Simulation summary

| formula | space group | case | functional | atomic volume [Å³ per atom] | experiment |
|---|---|---|---|---|---|
| InGa3As3Sb | Cm | +1.5% uniaxial strain along [001] | PBEsol | 25.8 | - |
| tetragonal As1 Ba1 P1 Sn2 | P4mm, No. 99 | - | PET-MAD-S 1.6 (machine-learned potential) | 35.0 | - |
| K2NaAlAs2 | Ibam | - | PET-MAD-S 1.6+D3(BJ) (machine-learned potential) | 26.2 | - |
| orthorhombic Be4 Cd1 S1 Se4 | Imm2, No. 44 | - | PBEsol | 18.1 | - |
| Ru2IrCuAl4 | Pmmm | - | SevenNet-l3i5 (machine-learned potential) | 13.4 | - |
| ScInGa2O6 | R3 | +1.6% biaxial strain in the (0001) plane | SevenNet-l3i5 (machine-learned potential) | 11.5 | - |
| h-barium titanium oxide | - | - | PBEsol | 13.0 | volume 13.21 Å³/atom (296 K, diffraction) |
| Ge7Sn | Cm | - | r2SCAN | 24.3 | - |
| rhombohedral intermetallic Co2PtNi2 | R3m, No. 160 | +3.6% biaxial strain in the (11-20) plane | PBEsol | 12.2 | - |
| monoclinic Hf1 Se1 Te1 | P2/m, No. 10 | -2.4% uniaxial strain along [100] | MACE-MPA-0+D3(BJ) (machine-learned potential) | 26.4 | - |
| tetragonal dimagnesium silicate (Mg2SiO4) | I4/mmm, No. 139 | at 10 GPa | PET-OMAD-S (machine-learned potential) | 8.7 | Mg2SiO4 (Pnma) at ambient pressure: volume 10.34 Å³/atom (diffraction) |
| orthorhombic ordered Al0.5In0.5 | Imma, No. 74 | - | PBE | 22.3 | - |